{"compound": "ordered Zr₀.₅Hf₀.₅N", "space_group": "P4/mmm, no. 123", "method": "DFT-PBE", "heat of formation [eV/atom]": -1.75}
{"compound": "face-centered cubic iridium", "system": "5 GPa", "method": "DFT-PBE", "cell volume per atom [Å3/atom]": 14.3, "observed": "Ir (Fm-3m) at ambient pressure: volume 14.15 Å³/atom (diffraction)"}